Formula	Symmetry	Theory	Computed smallest direct gap [eV]	Computed energy gap including spin-orbit interaction [eV]	experimental value
InS	Pnnm	hybrid DFT (HSE06)	2.55	2.20	smallest direct gap 2.44 eV (single crystal, 300 K, optical measurements), band gap 1.9 eV (orthorhombic)
orthorhombic Sr₄OS₃	Pmn2₁	hybrid DFT (HSE06)	3.53	3.53	-